Computed values

Q: What does DFT-PBEsol give for SrMg2La (P4/mmm, #123)?
A: The elastic stiffness coefficient c33 is 43.58 GPa, the elastic stiffness coefficient c44 is 26.64 GPa, the intraband plasma frequency ω_p (isotropic average) is 2.977 eV, the ħω_p,ab is 3.259 eV, the bare c-axis plasma frequency ω_p,c is 2.314 eV and the (ρλ)_avg over directions is 21.05 10⁻¹⁶ Ω m².

Q: What does DFT-PBEsol give for BaIrRhO6 (P312, #149)?
A: The elastic stiffness coefficient c33 is 91.20 GPa, the elastic stiffness coefficient c44 is 30.09 GPa, the polycrystalline Poisson's ratio ν (Hill average) is 0.341, the v_L (polycrystal) is 4.551 km/s, the polycrystalline shear wave velocity is 2.234 km/s and the Debye temperature from elastic constants is 305.3 K.

Task: estimate the WC result for HfZnIn2 (P4/mmm, #123).
Answer: elastic stiffness coefficient c33 162.6 GPa, elastic stiffness coefficient c44 54.86 GPa, polycrystalline Poisson's ratio ν (Hill average) 0.274, v_L (polycrystal) 4.117 km/s, polycrystalline shear wave velocity 2.298 km/s and Debye temperature from elastic constants 283.4 K

Q: What does DFT-PBEsol give for Ba2HFI2 (P-4m2, #115)?
A: The elastic stiffness coefficient c33 is 36.89 GPa, the elastic stiffness coefficient c44 is 20.34 GPa, the polycrystalline Poisson's ratio ν (Hill average) is 0.270, the v_L (polycrystal) is 3.183 km/s, the polycrystalline shear wave velocity is 1.787 km/s and the Debye temperature from elastic constants is 196.2 K.

Task: estimate the DFT-PBEsol result for BeZnSi2Sb4 (I-4, #82).
Answer: elastic stiffness coefficient c33 94.56 GPa, elastic stiffness coefficient c44 45.68 GPa, maximum zone-centre vibrational frequency of the computational cell 477.0 cm⁻¹, polycrystalline Poisson's ratio ν (Hill average) 0.245, v_L (polycrystal) 4.640 km/s and polycrystalline shear wave velocity 2.695 km/s

Task: estimate the DFT (LDA) result for Sr2PBr (I41/amd, #141).
Answer: elastic stiffness coefficient c33 61.34 GPa, elastic stiffness coefficient c44 17.43 GPa, maximum zone-centre vibrational frequency of the computational cell 261.8 cm⁻¹, polycrystalline Poisson's ratio ν (Hill average) 0.237, v_L (polycrystal) 4.194 km/s and polycrystalline shear wave velocity 2.461 km/s

Experimentally, LaAlGe (I41md) has a Debye temperature of 436 K (LaPtSi-type tetragonal, calorimetric, heat capacity).
Q: What does DFT-PBEsol give for LaAlGe (I41md)?
A: The elastic stiffness coefficient c33 is 171.3 GPa, the elastic stiffness coefficient c44 is 61.81 GPa, the polycrystalline Poisson's ratio ν (Hill average) is 0.226, the v_L (polycrystal) is 5.078 km/s, the polycrystalline shear wave velocity is 3.020 km/s and the Debye temperature from elastic constants is 351.0 K.

Q: What does DFT-PBEsol give for Hf2GaZn3 (R-3m, #166)?
A: The elastic stiffness coefficient c33 is 219.7 GPa, the elastic stiffness coefficient c44 is 79.78 GPa, the intraband plasma frequency ω_p (isotropic average) is 3.957 eV, the ħω_p,ab is 3.949 eV, the bare c-axis plasma frequency ω_p,c is 3.973 eV and the (ρλ)_avg over directions is 12.28 10⁻¹⁶ Ω m².